α-MnGa2S4: calculated and measured properties

Curie-Weiss temperature: calculated: r2SCAN -77 K | experiment: -50 K (alpha, monoclinic)
Density: calculated: r2SCAN 3.65 g/cm³ | experiment: 3.6 g/cm³ (α, X-ray density)
Volume: calculated: r2SCAN 20.98 Å³/atom | experiment: 20.77 Å³/atom (diffraction)